Simulation summary

* Al₉CaSr₂ in R3̄m: r2SCAN width of the hyperbolic region 0.00 eV, absorptive part ε_2 of the interband dielectric function averaged from 800 to 2500 nm 58
* Ga₅Co₄Mn in P4/mmm: r2SCAN total magnetic moment per atom 0.00 μB per atom
* AuAsSe in P2₁/c: r2SCAN+rVV10 gold 5d occupation number per atom 9.5, mean energy of the filled gold 5d states measured from the valence band edge -4.69 eV, arsenic 4s occupation number per atom 1.8, mean energy of the filled arsenic 4s states measured from the valence band edge -10.83 eV, arsenic 4p occupation number per atom 3.2, mean energy of the filled arsenic 4p states measured from the valence band edge -3.73 eV
* Bi₂MgCaK₂ in P4̄m2: r2SCAN+rVV10 shifted to the HSE06 gap computed E_onset − E_g 0.07 eV, photon energy at which the direct absorption coefficient reaches 10 μm⁻¹ 2.29 eV, direct optical absorption coefficient α at λ = 589 nm 7.6 per μm, photovoltaic efficiency limit of a 0.5 μm film from direct optical transitions 30.2 %
* BiLaSr₂O₆ in C2/m: r2SCAN effective electron mass at 15° to the a direction 0.49 m₀, electron effective mass along [010] 0.56 m₀, electron effective mass in a direction tilted 15 degrees from the perpendicular to the ab plane 0.60 m₀
* La2Ni4AlGe3 in P-4m2: r2SCAN ρλ along the worst axis 32.1 ×10⁻¹⁶ Ω m²
* Pu₄YO₁₀ in I4/m: r2SCAN+U computed electronic band gap 0.00 eV
* Au₃RhMg₄ in P4/mmm: r2SCAN zz component of the Rh electric-field-gradient tensor in its principal axis system 2.87 ×10²¹ V/m², asymmetry parameter of the electric field gradient at Rh 0.00
* Zn₃Mg₄Sb₂O₁₂ in C2/c: r2SCAN E_hull 2 meV atom⁻¹, atomisation energy per atom 4.56 eV atom⁻¹, ρ 5.16 g cm⁻³, ΔE_f with SOC -2.158 eV atom⁻¹
* Ca₂TeI₂ in P3̄m1: r2SCAN+rVV10 E_form -1.88 eV atom⁻¹
* Sc₇Y in Fm3̄m: r2SCAN total magnetic moment per atom 0.00 μB per atom
* AgRbF₄ in I4/mcm: r2SCAN volume per atom 18.3 A^3/atom
* IrSnS₃ in P2₁/m: HSE06 computed electronic band gap 0.00 eV
* NaPuF5 in P-1: r2SCAN total magnetic moment per atom 0.57 μB per atom
* GaZn₄Mg₅ in P4/mmm: r2SCAN interband part of Im ε(ω) at a photon energy of 3 eV 8.8, interband part of Im ε(ω) at a photon energy of 5 eV 1.5
* orthorhombic calcium titanate: HSE06 computed lowest direct bandgap 3.92 eV, computed SOC-corrected band gap 3.90 eV [observed: smallest direct gap 3.5 eV (orthorhombic perovskite, Gamma-Gamma, approximate), band gap 3.24 eV (powder, diffuse reflectance)]